{"formula": "trigonal Y2NAs", "sg": "P3m1, trigonal", "xc": "DFT (PBEsol)", "calculated minimum direct band gap [eV]": 1.306}
{"formula": "tetragonal MgTaNbO6 (magnesium tantalum niobium oxide)", "sg": "P-421m, tetragonal", "case": "-1.5% biaxial strain parallel to (100)", "xc": "DFT (PBEsol)", "calculated minimum direct band gap [eV]": 2.518}
{"formula": "TaNbO5", "sg": "Pmc21", "case": "-1.5% biaxial strain in the (001) plane", "xc": "PBE0@PBE", "calculated minimum direct band gap [eV]": 5.386}
{"formula": "cubic Al3InP4 (aluminum indium phosphide)", "sg": "P-43m, cubic", "case": "+1% biaxial strain parallel to (001)", "xc": "r2SCAN+D3(BJ)", "calculated minimum direct band gap [eV]": 1.943}
{"formula": "trigonal InGaS2 (indium gallium sulfide)", "sg": "P-3m1, trigonal", "case": "+1.5% biaxial strain parallel to (0001)", "xc": "HSE06@PBE", "calculated minimum direct band gap [eV]": 1.472}
{"formula": "rhombohedral GeBi2Te4", "sg": "R-3m, rhombohedral", "case": "at 1.5 gigapascals", "xc": "vdW-DF-cx", "calculated minimum direct band gap [eV]": 0.440, "experiment": "GeBi2Te4 (R-3m) at ambient pressure: band gap = 0.2 eV (0 K)"}
{"formula": "monoclinic LuGaAl2O6 (lutetium gallium aluminum oxide)", "sg": "C2/m, monoclinic", "xc": "DFT (PBEsol)", "remark": "doubtful", "calculated minimum direct band gap [eV]": 3.375}
{"formula": "antifluorite potassium telluride", "case": "+3.6% shear deformation between [001] and [110]", "xc": "SCAN", "calculated minimum direct band gap [eV]": 2.575}
{"formula": "rhombohedral Sc2InGa2N5 (scandium indium gallium nitride)", "sg": "R3m, rhombohedral", "xc": "r2SCAN meta-GGA", "calculated minimum direct band gap [eV]": 2.576}
{"formula": "tetragonal Li2TaSbO6", "sg": "P4/m, tetragonal", "case": "at 6 gigapascals", "xc": "HSE06@PBE", "calculated minimum direct band gap [eV]": 4.293}
{"formula": "orthorhombic Pb3HfTi2O9 (lead hafnium titanium oxide)", "sg": "Cmmm, orthorhombic", "xc": "DFT (PBE)", "calculated minimum direct band gap [eV]": 2.040}
{"formula": "Si3N4", "sg": "P63/m", "case": "at 20 GPa, started as P63", "xc": "HSE06 hybrid DFT", "calculated minimum direct band gap [eV]": 6.211, "experiment": "Si3N4 (cubic spinel, Fd-3m) at ambient pressure: band gap = 4.8 eV (powder, soft X-ray absorption and emission spectroscopy)"}
{"formula": "rhombohedral gallium phosphide", "sg": "R-3m, rhombohedral", "case": "at 8 gigapascals", "xc": "DFT-LDA", "calculated minimum direct band gap [eV]": 1.304, "experiment": "GaP (F-43m) at ambient pressure: smallest direct gap = 2.78 eV (E0 end point of the alloy series)"}
{"formula": "hexagonal intermetallic MoSn2", "sg": "P6222, hexagonal", "xc": "HSE06@PBE", "remark": "doubtful: the step to a band edge, which was taken from another method's bands, may not hold here", "calculated minimum direct band gap [eV]": 0.699}
{"formula": "Bi2SbAsSe3Te3", "case": "2D slab, isotropic in-plane strain of +2%", "xc": "HSE06 hybrid DFT", "calculated minimum direct band gap [eV]": 1.302}
{"formula": "tetragonal LaYAl2O6 (lanthanum yttrium aluminum oxide)", "sg": "I-42m, tetragonal", "xc": "SCAN", "calculated minimum direct band gap [eV]": 4.216}
{"formula": "h-boron nitride", "sg": "P63/mmc, hexagonal", "case": "ε_[1-100] = -2%, uniaxial", "xc": "non-SCC DFTB+LJ (tight binding)", "calculated minimum direct band gap [eV]": 3.420, "experiment": "BN (hexagonal (layered), P63/mmc): smallest direct gap = 6.42 eV (film, 300 K, photocurrent excitation spectroscopy)"}
{"formula": "trigonal Ga2AlAs3 (gallium aluminum arsenide)", "sg": "P3m1, trigonal", "case": "ε_[11-20] = +2%, uniaxial", "xc": "DFT-LDA", "calculated minimum direct band gap [eV]": 0.615}
{"formula": "calcite-type gallium borate", "sg": "R-3c, rhombohedral", "xc": "HSE06 hybrid DFT", "calculated minimum direct band gap [eV]": 5.733}
{"formula": "trigonal Zn2SeTe", "sg": "P3m1, trigonal", "xc": "HSE06 hybrid DFT", "calculated minimum direct band gap [eV]": 1.245, "experiment": "ZnSe0.5Te0.5 (alloy, F-43m): band gap = 2.12 eV"}
{"formula": "wurtzite zinc telluride", "xc": "r2SCAN0", "calculated minimum direct band gap [eV]": 3.376, "experiment": "ZnTe (P63mc): band gap = 2.3 eV (nanostructure, micro-photoluminescence of single nanowires at room temperature)"}
{"formula": "β-manganese dioxide", "case": "+2.4% biaxial strain parallel to (001)", "xc": "r2SCAN meta-GGA", "calculated minimum direct band gap [eV]": 0.300, "experiment": "unstrained MnO2 (pyrolusite, P42/mnm): band gap = 0.25 eV"}
{"formula": "monoclinic GeSi5N8", "sg": "Pm, monoclinic", "case": "ε_[010] = +1.5%, uniaxial", "xc": "GFN1-xTB (tight binding)", "calculated minimum direct band gap [eV]": 4.128}
{"formula": "stishovite (silica)", "case": "ε_[100] = -1.5%, uniaxial", "xc": "DFT (PBE)", "calculated minimum direct band gap [eV]": 5.304, "experiment": "unstrained SiO2 (P42/mnm): optical gap = 8.75 eV (single crystal, 290 K, optical absorption threshold)"}
{"formula": "cubic HfO2", "sg": "Fm-3m", "xc": "HSE06 hybrid DFT", "calculated minimum direct band gap [eV]": 5.420, "experiment": "HfO2 (monoclinic, P21/c): smallest direct gap = 5.61 eV (powder, 300 K, diffuse reflectance)"}
{"formula": "monoclinic Ga2GeSiO7", "sg": "Cm, monoclinic", "xc": "DFT-LDA", "calculated minimum direct band gap [eV]": 2.432}
{"formula": "trigonal Na3LiS4 (sodium lithium sulfide)", "sg": "P-3m1, trigonal", "case": "-1.2% biaxial strain parallel to (0001)", "xc": "DFT-LDA", "calculated minimum direct band gap [eV]": 1.127}
{"formula": "Al3GaAs4", "sg": "P-43m", "xc": "DFT (PBEsol)", "calculated minimum direct band gap [eV]": 1.095, "experiment": "Ga0.25Al0.75As (alloy, F-43m): smallest direct gap = 2.42 eV (300 K, Schottky barrier photoresponse)"}
{"formula": "monoclinic Ge2SiN4", "sg": "P21/m, monoclinic", "case": "+0.8% biaxial strain parallel to (001)", "xc": "DFT (PBEsol)", "calculated minimum direct band gap [eV]": 3.090}
{"formula": "monoclinic GeSiO4", "sg": "C2, monoclinic", "xc": "HSE06@PBE", "calculated minimum direct band gap [eV]": 6.328}
{"formula": "rhombohedral GaAlO3 (gallium aluminum oxide)", "sg": "R3m, rhombohedral", "xc": "HSE06@PBE", "calculated minimum direct band gap [eV]": 3.645, "experiment": "GaAlO3 (alloy, R-3c): band gap = 6.45 eV (film, XPS energy-loss onset)"}
{"formula": "orthorhombic titanium diselenide", "sg": "Pca21, orthorhombic", "case": "at 2 gigapascals", "xc": "HSEsol", "calculated minimum direct band gap [eV]": 0.913, "experiment": "TiSe2 (P-3c1): band gap = 0.15 eV (film, 1 layer, 10 K, ARPES)"}